With LDA, we obtain for trigonal ordered VSnS3.5Se0.5 (P3m1, No. 156) a maximum site-projected spin moment of 1.079 Bohr magnetons.
With GGA-PBE, we obtain for barium monoferrite (BaFe2S4) (I4/m) (-2% uniaxial strain along [100]) a maximum site-projected spin moment of 2.589 Bohr magnetons, a ΔE vs. the undeformed cell of 0.871 meV per atom and a uniaxial stress σ (positive in tension) of -0.576 GPa.
Calculations on orthorhombic yttrium cobaltite (YCoO3) (Pnma, No. 62) with PBE+U yield a maximum site-projected spin moment of 0.000 Bohr magnetons.
With r²SCAN, we obtain for monoclinic BaCoGaF7 (C2, No. 5) a maximum site-projected spin moment of 2.760 Bohr magnetons.
With r2SCANh, we obtain for triclinic HgV2P4O14 (P-1, No. 2) a maximum site-projected spin moment of 1.860 Bohr magnetons.
With r²SCAN, we obtain for trigonal RbCuVO4 (P31c, No. 159) a maximum site-projected spin moment of 0.640 Bohr magnetons.
Calculations on TiFeO3 (R3c) (+2.25% biaxial strain in the (0001) plane) with GGA-PBEsol yield a maximum site-projected spin moment of 3.613 Bohr magnetons, a ΔE vs. the undeformed cell of 9.994 meV per atom and a mean biaxial stress (tension positive) of 7.162 GPa. Measurements on unstrained TiFeO3 (R-3) find an ordered moment of 4 μB (for Fe, approximate, neutron diffraction).
Calculations on LaCo5 (Cccm) (-2.4% uniaxial strain along [010]) with LDA yield a maximum site-projected spin moment of 1.224 Bohr magnetons, a ΔE vs. the undeformed cell of 2.419 meV per atom and a uniaxial stress σ (positive in tension) of -2.556 GPa. Measurements on unstrained LaCo5 (P6/mmm) find an ordered moment of 1.6 μB (for Co, 293 K, time-of-flight neutron powder diffraction).
Calculations on tetragonal NaCoIrO4 (P4122, No. 91) with PBE+U yield a maximum site-projected spin moment of 2.620 Bohr magnetons.
With GGA-PBEsol, we obtain for rhombohedral NaCrSe2 (R-3m, No. 166) a maximum site-projected spin moment of 2.967 Bohr magnetons. In experiments on NaCrSe2 (R-3m), the ordered moment is 2.36 μB (for Cr, powder neutron diffraction).
With r²SCAN, we obtain for rhombohedral SbCo2GaO6 (R3, No. 146) a maximum site-projected spin moment of 2.690 Bohr magnetons.
With GGA-PBEsol, we obtain for rhombohedral ordered MnTe0.5Se0.5 (R-3m, No. 166) (sheared by +4.5% between the [11-20] and [0001] axes) a maximum site-projected spin moment of 3.877 Bohr magnetons, a ΔE vs. the undeformed cell of 5.158 meV per atom and a τ_shear of 1.810 GPa.
With PBE+U, we obtain for orthorhombic LiNi2SnF9 (Cccm, No. 66) a maximum site-projected spin moment of 1.840 Bohr magnetons.
Calculations on tetragonal ordered Cs0.5Rb1.5VF6 (P-4m2, No. 115) with PBE+U yield a maximum site-projected spin moment of 0.980 Bohr magnetons.
Calculations on tetragonal Eu3Rh4Si16 (I4/mmm, No. 139) with PBE+U yield a maximum site-projected spin moment of 6.710 Bohr magnetons.
Calculations on wolframite-type iron tungstate (ferromagnetic order) with HSE06 yield a maximum site-projected spin moment of 3.681 Bohr magnetons. In the lab, FeWO4 (P2/c) shows an ordered moment of 4.75 μB (for Fe, 30 K, neutron powder diffraction).